WO3 (space group P4/nmm) was studied in BLYP (remark: doubtful), where its energy relative to the P21/c phase equals 3.67 meV atom⁻¹.

ZrTiO4 (space group Cmmm, #65) (-2% biaxial strain parallel to (001)) was studied in DFT-r2SCAN (remark: doubtful), where its conduction-band effective mass equals 0.99 m_e.

TaTiRu2Co2 (space group Imm2) was studied in DFT-PBEsol, where its density of electronic states g(E) within roughly 0.2 eV on either side of the Fermi level equals 1.208 states/eV per atom.

InGaAl2Sb4 (space group P1, #1) (P1 ordering, 50% unlike pairs) was studied in LAK, where its computed band gap equals 0.9 eV.

Within PET-OMat-S (machine-learned potential), InGa2N3 (space group P3m1) is found to have an average volume per atom of 13 Å³/atom.

A 2D form of TaWS4 (in-plane strain: +3%, biaxial) was studied in DFT-PBEsol, where its vacuum work function equals 6.0 eV.

ScZnInO4 (space group R3m) was studied in DFT (LDA), where its computed direct gap E_g,dir equals 1.838 eV.

AuCu6 (space group R-3m) was studied in GFN1-xTB (tight binding), where its C44 equals 16.77 GPa, its Poisson's ratio ν_H in the Hill approximation equals 0.402, its aggregate compressional wave velocity V_P equals 3.304 km s⁻¹, its transverse sound velocity v_t of the polycrystalline aggregate equals 1.337 km s⁻¹ and its θ_D^el equals 183.1 K.

PdReTe4 (space group P-3m1, #164) was studied in SevenNet-0 (machine-learned potential) (remark: doubtful: it includes the strain energy of another functional's geometry), where its formation energy equals -0.2 eV per atom.

Within DFT-PBEsol, GaAl4P5 (space group Imm2, #44) (pressure: 1 GPa) is found to have a static dielectric constant of 11.

AlB2-type HfB2 (space group P6/mmm) was studied in DFT-r2SCAN, where its average volume per atom equals 10 Å³/atom. Experiment gives HfB2 (P6/mmm) a volume of 9.90 Å³/atom (diffraction).

Within DFT-PBE, Sr2TiPbO6 (space group Fm-3m, #225) (fixed Ba2TiPbO6 cell) is found to have a minimum optical phonon frequency ω_min at the Γ point (imaginary modes negative) of -156.3 cm^-1.

ZnSO4 (space group F-43m, #216) was studied in GW (G₀W₀@PBE), where its computed direct gap E_g,dir equals 7.920 eV.

TiTaCo6 (space group P4/mmm, #123) (under uniaxial strain of +2% in the [100] direction, other dimensions fixed) was studied in DFT-PBEsol, where its density of electronic states g(E) within roughly 0.2 eV on either side of the Fermi level equals 1.175 states/eV per atom, its elastic strain energy equals 4.950 meV atom⁻¹ and its uniaxial stress (+ tensile, − compressive) equals 7.052 GPa.

Within DFT-PBE, In2GeSiO7 (space group Cm, #8) (-0.75% biaxial strain parallel to (100)) is found to have an elastic strain energy of 0.866 meV atom⁻¹ and a mean in-plane stress σ_∥ (positive = tensile) of -1.452 GPa.

Within DFT-r2SCAN, Ti6CN5 (space group C2/m, #12) ((100) in-plane biaxial strain of +2.25%, no out-of-plane cell relaxation) is found to have a nearest-neighbor distance averaged over all atoms of 2.129 angstrom, a minimum distance from N to its nearest neighbors of 2.143 angstrom and a longest N–X distance (X = first-shell neighbor) of 2.221 angstrom.